Q: What does r2SCAN give for Ta2Nb3C2N3 (Amm2) ((001) biaxial strain, ε = +2.4%)?
A: The cell parameter a is 2.935 angstrom, the b lattice parameter is 3.068 angstrom, the lattice parameter c is 25.49 angstrom, the volumetric mass density is 10.22 g cm⁻³, the average distance from each atom to its closest neighbor is 2.251 angstrom and the shortest N–X distance (X in the first shell) is 2.225 angstrom.

Task: estimate the MACE-MPA-0 (machine-learned potential) result for Pd3Au3Sn2 (P-6m2) (remark: without LO-TO splitting).
Answer: maximum zone-center phonon frequency (no LO-TO splitting) 143 1/cm

Q: What does PBE give for PbSnO3 (P4mm)?
A: The heat of formation is -1.18 eV per atom.

Q: What does r2SCAN give for Ag2In (P6_3/mmc)?
A: The cell parameter a is 4.783 angstrom, the lattice parameter c is 5.785 angstrom, the volumetric mass density is 9.579 g cm⁻³ and the average distance from each atom to its closest neighbor is 2.805 angstrom.

Task: estimate the HSE06 result for Sn2SbVO6 (Amm2).
Answer: theoretical bandgap 1.86 eV

Task: estimate the r2SCAN result for TaVO5 (Pm).
Answer: theoretical bandgap 1.03 eV

Task: estimate the vdW-DF-C09 result for SnBr2 (Pnma).
Answer: reciprocal of the direction-averaged inverse hole effective mass 0.574 m₀

Q: What does LDA give for ScB2As3 (P-3m1)?
A: The D(E) averaged from about 0.4 eV below to about 0.4 eV above EF is 0.515 states/eV per atom.

Task: estimate the PBEsol result for Sn3V3P8 (P-6) (at p = 1 GPa).
Answer: volumetric mass density 4.221 g cm⁻³, average distance from each atom to its closest neighbor 2.360 angstrom and average of the 4 shortest interatomic distances from the V site 2.314 angstrom

Task: estimate the PBEsol result for ZrO2 (P42/nmc) (at 8 GPa) (remark: doubtful).
Answer: V/N 10.6 Å3/atom
Measurements on ZrO2 (P42/nmc) at ambient pressure find a volume of 11.16 Å³/atom (diffraction).

Task: estimate the PET-OMAD-S (machine-learned potential) result for Sr3AlAs3 (Cmce) (-4.5% uniaxial strain along [100], other dimensions held).
Answer: total energy per atom referenced to zero strain 16.64 meV atom⁻¹ and axial stress under uniaxial loading (tensile positive) -4.580 GPa

Q: What does PBE give for La2Al3Pb (Pmm2)?
A: The V/N is 26.9 Å3/atom.

Task: estimate the PBEsol result for Sr2Pb2O3S (Fmm2) (-1.6% biaxial strain in the (001) plane).
Answer: theoretical bandgap 0.77 eV

Q: What does PBEsol give for rutile SnO2 (P42/mnm) (+1.5% uniaxial strain along [100])?
A: The lattice parameter c is 3.199 angstrom, the volumetric mass density is 6.861 g cm⁻³, the average distance from each atom to its closest neighbor is 2.067 angstrom, the shortest O–X distance (X in the first shell) is 2.067 angstrom, the d_max from O to its first coordination shell is 2.069 angstrom and the ⟨ε⊥⟩ is -0.566 %.
Measurements on unstrained SnO2 (cassiterite, P42/mnm) find a density of 7 g/cm³ (synthetic). Measurements on unstrained SnO2 (rutile, P42/mnm) find a = 4.737, c = 3.186 Å (diffraction).

Task: estimate the PBE result for Fe2Ni (P-3m1) ((10-10) biaxial strain, ε = +1.5%).
Answer: D(E) averaged from about 0.2 eV below to about 0.2 eV above EF 1.231 states/eV per atom, average Fermi velocity 2.665 10⁵ m/s, spin polarization P close to the Fermi level -53.78 % and largest atomic spin magnetic moment 2.461 μB

Task: estimate the RPBE result for SiC (P6_3/mmc).
Answer: heat of formation 0.57 eV per atom
Measurements on SiC (cubic, beta, F-43m) find a formation enthalpy of -65.3 kJ/mol (298.15 K).

Q: What does PET-OMAD-S (machine-learned potential) give for Ca2NH (P-3m1) (+4.5% shear, axes [11-20] and [1-100])?
A: The lowest zone-center optical phonon frequency (negative if imaginary) is 176.4 1/cm.

Q: What does MACE-MPA-0 (machine-learned potential) give for TaWCo6 (P-6m2) ((11-20) biaxial strain, ε = -2.4%)?
A: The V/N is 11.6 Å3/atom.

Task: estimate the PBEsol result for CaMg2Bi2 (P-3m1).
Answer: cell parameter a 4.732 angstrom, lattice parameter c 7.593 angstrom, volumetric mass density 5.713 g cm⁻³ and average distance from each atom to its closest neighbor 2.986 angstrom
In the lab, it shows a = 4.733, c = 7.678 Å (CaAl2Si2 type, trigonal, 300 K, neutron powder diffraction) and a density of 5.8 g/cm³ (Al2CaSi2 type, direct density measurement).

Q: What does PBEsol give for NiCu (C2/m)?
A: The D(E) averaged from about 0.2 eV below to about 0.2 eV above EF is 1.074 states/eV per atom, the average Fermi velocity is 2.355 10⁵ m/s, the spin polarization P close to the Fermi level is -26.69 % and the largest atomic spin magnetic moment is 0.126 μB.

Q: What does MS2 give for C40 TaGe2 ((0001) biaxial strain, ε = +0.75%)?
A: The D(E) averaged from about 0.2 eV below to about 0.2 eV above EF is 0.376 states/eV per atom.

Task: estimate the r2SCAN result for ordered Mo2Se0.75Te0.25 (P3m1) (remark: doubtful: it includes the strain energy of another functional's geometry).
Answer: heat of formation 0.28 eV per atom

Task: estimate the LDA result for Pt2NiCd (C2/m).
Answer: D(E) averaged from about 0.2 eV below to about 0.2 eV above EF 0.968 states/eV per atom and average Fermi velocity 3.364 10⁵ m/s

Task: estimate the SevenNet-l3i5 (machine-learned potential) result for GeSi3O8 (P2/m) (+2% biaxial strain in the (001) plane).
Answer: total energy per atom referenced to zero strain 10.44 meV atom⁻¹ and mean in-plane stress (negative in compression) 9.934 GPa